Simulation summary

Task: estimate the rVV10 result for red bronze KMo3O9.
Answer: unit-cell edge length a 14.305 Å, lattice constant b 7.751 Å, unit-cell parameter c 6.449 Å and angle β between lattice vectors a and c 92.49 °

Task: estimate the HSE06 result for defect chalcopyrite CdIn2Te4 (I-4, No. 82).
Answer: unit-cell edge length a 6.364 Å and unit-cell parameter c 12.540 Å
In experiments on it, a = 6.19 Å.

Task: estimate the PBEsol result for orthoferrite TbFeO3.
Answer: unit-cell edge length a 5.616 Å, lattice constant b 7.521 Å and unit-cell parameter c 5.225 Å
In experiments on it, a = 5.33, b = 5.6, c = 7.65 Å (orthorhombic perovskite, single crystal, 300 K, Pbnm setting, x-ray diffraction, on the paper's own axes).

Task: estimate the HSEsol result for W18O49 (P2/m, No. 10).
Answer: unit-cell edge length a 13.949 Å, lattice constant b 3.754 Å, unit-cell parameter c 17.583 Å and angle β between lattice vectors a and c 110.55 °
Measurements on it find a = 18.318, b = 3.783, c = 14.028 Å (diffraction structure refinement, on the paper's own axes).

Q: What does r2SCAN+rVV10 give for CrB-type YSi (Cmcm, No. 63)?
A: The unit-cell edge length a is 4.276 Å, the lattice constant b is 10.535 Å and the unit-cell parameter c is 3.832 Å.
As measured, YSi (Cmcm) has a = 4.25, c = 3.83 Å (on the paper's own axes).

Task: estimate the rVV10 result for L12 LuPt3 (Pm-3m, No. 221).
Answer: unit-cell edge length a 4.127 Å
In the lab, it shows a = 4.027 Å (X-ray powder diffraction).

Q: What does HSE06 give for β-AgI (P63mc, No. 186)?
A: The unit-cell edge length a is 4.681 Å and the unit-cell parameter c is 7.645 Å.
In the lab, AgI (P63mc) shows a = 4.58, c = 7.49 Å (wurtzite, 93 K).

Q: What does revTPSS give for RhSi (P21/c, No. 14)?
A: The unit-cell edge length a is 4.585 Å, the lattice constant b is 4.594 Å, the unit-cell parameter c is 5.491 Å and the angle β between lattice vectors a and c is 117.19 °.
In experiments on it, a = 4.588, b = 4.568, c = 5.535 Å (on the paper's own axes).

Task: estimate the PBEsol result for Fe2GeO4 (Fd-3m).
Answer: unit-cell edge length a 8.340 Å
In the lab, it shows a = 8.411 Å (spinel, normal spinel).

Q: What does RPBE give for CsCdAuS2 (Cmme, No. 67)?
A: The unit-cell edge length a is 7.108 Å, the lattice constant b is 14.663 Å and the unit-cell parameter c is 6.346 Å.
Measurements on it find a = 6.583, b = 14.055, c = 6.037 Å (diffraction, on the paper's own axes).

Q: What does HSEsol give for ZrSe3 (P21/m)?
A: The unit-cell edge length a is 5.380 Å, the lattice constant b is 3.726 Å, the unit-cell parameter c is 9.573 Å and the angle β between lattice vectors a and c is 97.58 °.
In experiments on ZrSe3 (P21/m), a = 5.415, b = 3.753, c = 9.473 Å (295 K, powder X-ray diffraction, on the paper's own axes).

Task: estimate the rVV10 result for tetragonal Mo5Si3.
Answer: unit-cell edge length a 9.737 Å and unit-cell parameter c 4.950 Å
When it is measured, a = 9.59, c = 4.87 Å (D8m).

Task: estimate the BLYP result for LuCoC2 (Amm2, No. 38).
Answer: unit-cell edge length a 3.523 Å, lattice constant b 4.506 Å and unit-cell parameter c 6.034 Å
In the lab, it shows a = 3.423, b = 4.489, c = 5.992 Å (orthorhombic CeNiC2-type, 298 K, Amm2 setting, single crystal XRD, on the paper's own axes).

Task: estimate the r2SCAN+D4 result for Nb2AlC MAX phase (P63/mmc).
Answer: unit-cell edge length a 3.097 Å and unit-cell parameter c 13.924 Å
In the lab, it shows a = 3.103, c = 13.83 Å.

Task: estimate the r2SCAN+rVV10 result for Sr2Bi2O5 (Pnma, No. 62).
Answer: unit-cell edge length a 14.194 Å, lattice constant b 6.168 Å and unit-cell parameter c 7.621 Å
In the lab, it shows a = 14.307 Å (powder XRD, on the paper's own axes).

Task: estimate the revPBE result for Ba3NiTa2O9 (P-3m1, No. 164).
Answer: unit-cell edge length a 5.840 Å and unit-cell parameter c 7.185 Å
Measurements on it find a = 5.755, c = 7.075 Å (1:2 ordered hexagonal perovskite).

Task: estimate the LDA result for hcp Tm.
Answer: unit-cell edge length a 3.434 Å and unit-cell parameter c 5.321 Å
In the lab, Tm (P63/mmc) shows a = 3.537, c = 5.562 Å (hcp, 293 K).

Q: What does PBE give for SrCu2O2 (I41/amd, No. 141)?
A: The unit-cell edge length a is 5.554 Å and the unit-cell parameter c is 9.831 Å.
Experiment gives it a = 5.48, c = 9.82 Å.

Task: estimate the LDA result for B1 NaH.
Answer: unit-cell edge length a 4.691 Å
As measured, NaH (Fm-3m) has a = 4.89 Å (rock salt).

Task: estimate the LAK result for double perovskite Cs2NaFeCl6 (Fm-3m).
Answer: unit-cell edge length a 10.327 Å
Measurements on Cs2NaFeCl6 (Fm-3m) find a = 10.333 Å (X-ray powder diffraction).

Q: What does r2SCAN give for bcc Ta?
A: The unit-cell edge length a is 3.305 Å.
When it is measured, a = 3.3 Å (bcc, bulk).

Task: estimate the r2SCAN+D4 result for Li2ZnGe (F-43m, No. 216).
Answer: unit-cell edge length a 6.075 Å
Experimentally, it has a = 6.123 Å (cubic, single crystal, 298 K, single-crystal X-ray diffraction).

Task: estimate the r2SCAN result for B2 YAg.
Answer: unit-cell edge length a 3.626 Å
Measurements on YAg (Pm-3m) find a = 3.61 Å (diffraction).

Task: estimate the r2SCAN-L result for C40 TaSi2 (P6422).
Answer: unit-cell edge length a 4.795 Å and unit-cell parameter c 6.562 Å
Experimentally, it has a = 4.773, c = 6.552 Å (CrSi2 type).

Q: What does vdW-DF3-opt2 give for TiOBr (Pmmn, No. 59)?
A: The unit-cell edge length a is 3.357 Å, the lattice constant b is 4.020 Å and the unit-cell parameter c is 7.894 Å.
In the lab, TiOBr (Pmmn) shows a = 3.487, b = 3.787, c = 8.529 Å (diffraction, on the paper's own axes).

Task: estimate the r2SCAN result for chalcopyrite CuAlTe2.
Answer: unit-cell edge length a 6.043 Å and unit-cell parameter c 11.990 Å
Measurements on it find a = 5.96, c = 11.77 Å (chalcopyrite, 298 K).

Task: estimate the OFR2 result for hexagonal ZnS.
Answer: unit-cell edge length a 3.787 Å and unit-cell parameter c 6.214 Å
When it is measured, a = 3.814, c = 6.258 Å (wurtzite, 298 K).

Q: What does r2SCANh give for Na2Mg(CO3)2 (R-3)?
A: The unit-cell edge length a is 4.915 Å and the unit-cell parameter c is 16.234 Å.
When Na2Mg(CO3)2 (R-3) is measured, a = 4.96, c = 16.53 Å.

Q: What does optB88-vdW give for NbIr (P4/mmm)?
A: The unit-cell edge length a is 2.874 Å and the unit-cell parameter c is 3.894 Å.
Experimentally, NbIr (P4/mmm) has a = 2.848, c = 3.863 Å (diffraction).

Task: estimate the RPBE result for α-MnSO4.
Answer: unit-cell edge length a 5.402 Å, lattice constant b 8.309 Å and unit-cell parameter c 7.128 Å
When MnSO4 (Cmcm) is measured, a = 5.267, b = 8.046, c = 6.848 Å (diffraction, on the paper's own axes).

Task: estimate the PBE result for CsCl-type LuPd.
Answer: unit-cell edge length a 3.450 Å
Experimentally, it has a = 3.422 Å (diffraction).

Task: estimate the SCAN result for CaNb2O6 (Pbcn).
Answer: unit-cell edge length a 14.964 Å, lattice constant b 5.743 Å and unit-cell parameter c 5.214 Å
When it is measured, a = 14.926, b = 5.752, c = 5.204 Å (diffraction, on the paper's own axes).